Q: What does rev-vdW-DF2 give for WS<sub>2</sub> (tungsten(IV) sulfide) (P-6m2, No. 187)?
A: The hole conductivity effective mass (directional harmonic mean) is 0.898 m₀.
As measured, WS2 (single layer, P63/mmc) has a hole mass of 0.4 m_e (monolayer, film, 110 K, ARPES).

Task: estimate the HSE03 result for AlGaSe<sub>3</sub> (Pmm2, No. 25).
Answer: calculated energy gap 1.69 eV